Calculated properties

tetragonal Ca2SiN2 [P4_2/mbc] was studied in DFT-r2SCAN, where its crystallographic density D_x equals 3.01 g/cm^3, its E_compound − E_competing phases equals 58 meV per atom, its E_coh equals 4.87 eV per atom and its density of states at the Fermi energy equals 0.07 per eV per atom. Within rev-vdW-DF2, trigonal Bi2In2Te5 [P-3m1] is found to have a net magnetic moment μ of 0.0 μ_B/atom. Within r2SCAN+rVV10, Sc5TaC4 [C2/m] is found to have an enthalpy of formation of -0.7 eV per atom. Mn3Ga2O8 [C2/m] was studied in DFT-r2SCAN, where its K_0 equals 134 GPa. The (112) surface of AgCuZnGeTe4 [I-4] was studied in r2SCAN+rVV10, where its E_surf equals 0.5 J/m^2. rhombohedral antimony(01-12) [R-3m] was studied in r2SCAN+D4, where its E_surf equals 0.4 J/m^2. Within DFT-r2SCAN, tetragonal TiAuAl2(111) [P4/mmm] is found to have an E_surf of 1.6 J/m^2. Within r2SCAN+rVV10, rhombohedral Sr7Nb6O21 [R-3] is found to have a V/N of 13 Å^3/atom. Experimentally, Sr7Nb6O21 (R-3) has a volume of 13.20 Å³/atom (diffraction).